DFT results

formula, symmetry, case, method, result, experiment
AuMo2, "I4/mmm, no. 139", same cell size and shape as Ta2Au, PBEsol+DMFT, maximum long-time d-shell magnetic moment in the paramagnetic phase 0.190 μB; max. d-shell μ_inst 1.821 μB; m*/m_band 1.167, -
sigma-Ta2Al, P42/mnm, +2.4% biaxial strain in the (110) plane, EAM (force field), strain-induced change in total energy 13.68 meV/atom; mean in-plane stress (negative in compression) 4.984 GPa, -
BrCr2ITe2, "Pmm2, no. 25", opposite spins on successive (010) layers, rev-vdW-DF2, theoretical density 5.601 g/cc; avg. NN distance r_NN 2.647 angstrom, -
Ag2LaYS4, I-4m2, -, DFT (PBEsol), atomic volume 22.1 Å³ per atom, -
Co3Fe5NiPt, "P4mm, no. 99", -, LDA (VWN), net magnetization 1.91 μB per atom, -
Al2CMo2, "P6_3/mmc, no. 194", -, DFT (PBEsol), formation energy -0.18 eV atom⁻¹, -
AuCoSn2, "P-3m1, no. 164", -, vdW-DF, D(E) averaged from about 0.2 eV below to about 0.2 eV above E_F 0.713 states/eV per atom; Fermi velocity averaged over the Fermi surface 5.080 10⁵ m/s; Voigt–Reuss–Hill shear modulus 32.14 GPa; modulus of elasticity (Hill average) 85.40 GPa; single-crystal elastic constant C11 120.2 GPa; single-crystal elastic constant C12 66.14 GPa, -
AtI3Si, "Pmn2_1, no. 31", -, rev-vdW-DF2, directional harmonic mean hole mass ⟨1/m_h*⟩⁻¹ 0.960 mₑ, -
alpha-CF4, C2/c, at 8 GPa, HSE06+D3, unit-cell parameter a 7.749 angstrom; b 3.785 angstrom; c lattice constant 7.368 angstrom; theoretical density 3.071 g/cc; avg. NN distance r_NN 1.319 angstrom; shortest F nearest-neighbour distance 1.319 angstrom, "CF4 (C2/c): a = 8.435, b = 4.32, c = 8.48 Å (diffraction, on the paper's own axes)"
C6H4ClNO2, "P-1, no. 2", -, r2SCAN+D3(BJ), electron band mass 1.53 mₑ, -
LiNa3O4, "Amm2, no. 38", -, HSE06+BSE, electron–hole binding energy of the lowest direct excitonic state 3.635 eV; first bright exciton energy E_X 3.076 eV, -
Ag4Se8Sn3, "R-3m, no. 166", -, OFR2, D(E) averaged from about 0.4 eV below to about 0.4 eV above E_F 0.289 states/eV per atom, -
C6H22Br4N2Sn, P-1, at 4 GPa, EV93, electron band mass 1.41 mₑ, -
AgAuS2, "C2/m, no. 12", +0.75% (010) biaxial strain, rev-vdW-DF2, D(E) averaged from about 0.2 eV below to about 0.2 eV above E_F 0.117 states/eV per atom; strain-induced change in total energy 0.358 meV/atom; mean in-plane stress (negative in compression) 0.474 GPa, -
χ-Co3W, -, +2.4% (0001) biaxial strain, DFT (r2SCAN), D(E) averaged from about 0.2 eV below to about 0.2 eV above E_F 0.609 states/eV per atom; degree of spin polarisation around E_F 22.67 %; largest atomic spin magnetic moment 0.736 μB, -
CdS, R3m, at 6 GPa, r2SCANh, calculated VBM–CBM gap 2.39 eV, "CdS (phase not stated) at ambient pressure: band gap = 2.4 eV (direct, bulk)"